Computed values

[GGA-PBEsol] Gd2CoAl4Si2 [I4/mmm]: average volume per atom = 17.8 Å^3/atom
[HSE] Rh2Cu2WTi [Imm2]: theoretical energy gap = 0.00 eV
[GGA-PBEsol] NiPd6Co2 [Fmmm], +1.5% biaxial strain in the (001) plane: electronic density of states near the Fermi level (within about 0.2 eV) = 1.069 states/eV per atom, DOS spin polarization near EF = -65.52 %, maximum spin magnetic moment on a single atom = 2.036 μB, strain energy Es = 4.328 meV/atom, half-trace of the in-plane stress tensor (compression negative) = 3.365 GPa
[r²SCAN] rhombohedral LaFeO3 [R-3c], -2% uniaxial strain along [11-20]: electronic density of states near the Fermi level (within about 0.2 eV) = 0.203 states/eV per atom, DOS spin polarization near EF = -16.70 %, maximum spin magnetic moment on a single atom = 3.885 μB, strain energy Es = 3.237 meV/atom, axial stress under uniaxial loading (tensile positive) = -3.902 GPa; vs lab value: unstrained LaFeO3 (Pnma): ordered moment = 4 μB (for Fe, 290 K, neutron powder diffraction)
[MACE-MPA-0 (machine-learned potential)] Sc3As2Se [C2/m], C2/m order: average volume per atom = 20.6 Å^3/atom
[GGA-PBEsol] CdAl2O4 (cadmium aluminum oxide) [P21/m], +1% biaxial strain in the (001) plane: orientationally averaged effective hole mass (harmonic average) = 2.011 m_e, strain energy Es = 0.464 meV/atom, half-trace of the in-plane stress tensor (compression negative) = 1.591 GPa
[r²SCAN] ZnPb5Se6 [C2/m], +1% uniaxial strain along [001]: orientationally averaged effective hole mass (harmonic average) = 0.318 m_e, strain energy Es = 0.408 meV/atom, axial stress under uniaxial loading (tensile positive) = 0.499 GPa
[rSCAN] IrSi2 [Fm-3m], on the lattice of CoSi2: electronic density of states near the Fermi level (within about 0.2 eV) = 0.222 states/eV per atom, Fermi velocity averaged over the Fermi surface = 11.55 10⁵ m/s
[r²SCAN] BiZn2I [P4/mmm]: electronic density of states near the Fermi level (within about 0.2 eV) = 0.309 states/eV per atom, Fermi velocity averaged over the Fermi surface = 9.302 10⁵ m/s
[r²SCAN+D3(BJ)+SOC] AlLu4Mg3 [P4/mmm]: average volume per atom = 23.9 Å^3/atom
[SevenNet-0+D3(BJ) (machine-learned potential)] Sc2MgO4 [Cmce]: average volume per atom = 11.5 Å^3/atom
[HSE] MnSn2 (manganese distannide) [I4/mcm], +2.4% biaxial strain in the (110) plane: theoretical energy gap = 0.00 eV
[GGA-PBEsol] NiCu5V2 [P-4m2]: theoretical energy gap = 0.00 eV
[SOGGA11] Mg3BN3 (magnesium boronitride) [P4/mmm], -0.75% biaxial strain in the (100) plane: average volume per atom = 10.5 Å^3/atom; vs lab value: unstrained Mg3BN3 (P63/mmc): volume = 12.46 Å³/atom (diffraction)
[rVV10] InSbS2 [R3m], +0.75% biaxial strain in the (0001) plane: effective mass of electrons = 0.30 m_e
[r²SCAN] Sn2Li4S5O [Cm]: E_form = -1.15 eV/atom
[r²SCAN+rVV10] Al5Cu2Ta [I4/mmm]: average volume per atom = 14.3 Å^3/atom
[PET-OMat-S (machine-learned potential)] LaRuOsSi2 [I-4m2]: bulk modulus = 125 GPa
[HSE] SnBi2ZrO6 [R3], +3% shear strain between [0001] and [1-100]: mean NN distance = 2.150 Å, shortest center-to-vertex distance in the Sn coordination polyhedron = 2.303 Å, first-shell Sn bond distance (max.) = 2.675 Å
[r²SCAN] Ti3Sn2N5 [C2/m], -3% biaxial strain in the (010) plane, other dimensions held: electronic density of states near the Fermi level (within about 0.2 eV) = 0.407 states/eV per atom, strain energy Es = 21.21 meV/atom, half-trace of the in-plane stress tensor (compression negative) = -9.919 GPa
[GGA-PBEsol] PbSr5Te6 [P-31m]: single-crystal elastic constant C33 = 71.22 GPa, single-crystal elastic constant C44 = 27.41 GPa, ν (Hill average) = 0.269, longitudinal sound velocity vl (polycrystalline) = 3.420 km s⁻¹, polycrystalline transverse sound velocity = 1.922 km s⁻¹, Debye temperature from elastic wave velocities = 192.3 K
[PBEsol+SOC] Co3Pt2 [P-3m1]: electronic density of states near the Fermi level (within about 0.2 eV) = 1.441 states/eV per atom, maximum spin magnetic moment on a single atom = 1.887 μB, maximum absolute site-resolved orbital moment m_orb = 0.128 μB
[r²SCAN] V2GaB [P63/mmc], on the lattice of V2GaC: bulk modulus = 207 GPa
[HSE] SnZnSCl2 [Cmcm], +1.6% uniaxial strain along [001]: theoretical minimum direct band gap = 3.450 eV